Simulation summary

Crystal  Symmetry  Case  Theory  Remark  Mean atomic volume [Å³ per atom]  experiment
monoclinic Bi1 I2  C2/m  -  r2SCAN+D3(BJ)  -  41.8  -
orthorhombic Mo1 Nb6 Ru1  Pmmm  -  DFT (PBEsol)  -  16.6  -
monoclinic Ni6 Sn1 Sr2  C2/m  -  PET-OMat-S (machine-learned potential)  -  17.1  -
rhombohedral nickel oxide (NiO)  R-3m  -  rigid-ion Morse (force field)  -  9.2  NiO (Fm-3m): volume = 9.11 Å³/atom (diffraction)
Ni3ZnAl2  P4/mmm  -  PET-OMat-S (machine-learned potential)  -  12.0  -
orthorhombic chlorine pentafluoride (ClF5)  Cmc21  -  r2SCAN+D3(BJ)  doubtful: two programs disagree under rev-vdW-DF2  13.3  -
brannerite-type ZnV2O6  C2/m  +3% biaxial strain in the (010) plane  PET-MAD-S 1.6 (machine-learned potential)  -  11.4  unstrained ZnV2O6 (C2): volume = 11.07 Å³/atom (diffraction)
BaAlGe  P-6m2  -  PET-OMAD-S (machine-learned potential)  -  27.5  -
tetragonal Bi4 Sc5 Te1  I4/mmm  -  DFT (r2SCAN)  -  26.9  -
KRb5Ag2Br4  C2/m  -  hybrid DFT (HSE06)  -  44.2  -
monoclinic Ca2 N3 P1 Sn1 Ti1  Pm  -  DFT (r2SCAN)  -  14.9  -
cubic Al1 Ca1 Ir1 Ti1  F-43m  -  DFT (r2SCAN)  -  16.8  -
trigonal As1 Sb1 Zn1  P3m1  -3% biaxial strain parallel to (0001)  DFT (PBEsol)  -  20.4  -
rocksalt scandium phosphide  Fm-3m  -  DFT (PBEsol)  -  18.1  volume = 18.74 Å³/atom (diffraction)
monoclinic Cl1 F3 H2 K6  Cm  -  DFT (PBEsol)  -  21.6  -
orthorhombic Co1 Ta1  Pmma  -  DFT (r2SCAN)  -  13.9  -
triclinic C14H16Cl2N2O6  P-1  -  r2SCAN+D3(BJ)  doubtful  9.4  volume = 9.91 Å³/atom (180 K, diffraction)
rhombohedral rubidium lead trichloride (RbPbCl3)  R-3  +1.6% biaxial strain parallel to (11-20)  DFT (PBEsol)  -  35.8  -
trigonal Cd3 Rh2  P-3m1  -  DFT (PBEsol)  -  18.5  -
MgScCuZn  P4/nmm  -  DFT (PBEsol)  -  16.8  -
C15H10O2  P-1  -  rVV10  -  9.3  volume = 9.78 Å³/atom (296 K, diffraction)
half-Heusler YNiBi  -  -  DFT (r2SCAN)  -  22.4  -
Ti2VSn  Cmcm  -  DFT (PBEsol)  -  16.5  -
triclinic C2H7N3O2  P-1  +2.4% biaxial strain parallel to (010)  r2SCAN+D3(BJ)  -  7.8  unstrained C2H7N3O2 (P-1): volume = 7.98 Å³/atom (293 K, diffraction)
tetragonal Se1 Si1 Sn1  P4/nmm  -  PET-OMAD-S (machine-learned potential)  -  21.7  -
tetragonal ordered ScBiTe0.5Se0.5  P4mm  -1% biaxial strain parallel to (100)  hybrid DFT (HSE06)  -  25.6  -
Sc2MnCuC  P4/mmm  -  DFT (PBEsol)  not the ground state  14.7  -
orthorhombic As2 Cr1 Mn1  Pmn21  +1% biaxial strain parallel to (100)  MACE-MPA-0 (machine-learned potential)  -  15.3  -
cubic Cr1 Ga1  Pm-3m  -  r2SCAN-L  -  14.4  Cr1 Ga1 (R-3m): volume = 13.78 Å³/atom (diffraction)
Pb4MnSe2Te3  I4mm  -1.2% biaxial strain in the (001) plane  r2SCAN+rVV10  not the ground state  29.7  -
rhombohedral In1 P1 Te1 Zn1  R3m  -  MACE-MPA-0+D3(BJ) (machine-learned potential)  -  27.0  -
beta-lithium phosphate  -  uniaxially strained by -1% along [100]  DFT (PBEsol)  -  9.6  unstrained Li3PO4 (Pmn21): volume = 9.72 Å³/atom (diffraction)